Computed values

Calculations on YFe2Ge2 [I4/mmm] with PET-OMat-S (machine-learned potential) yield a volume of 16 Å³ per atom.
Calculations on Cu3Au-type Pt3Mg with r²SCAN yield a volume of 15 Å³ per atom. When Pt3Mg (P4/mmm) is measured, the volume is 14.00 Å³/atom (diffraction).
Calculations on Ru2Cu [P63/mmc] with GGA-PBEsol yield a volume of 13 Å³ per atom.
With r²SCAN, we obtain for Pb4S2SeTe [P4mm] a volume of 30 Å³ per atom.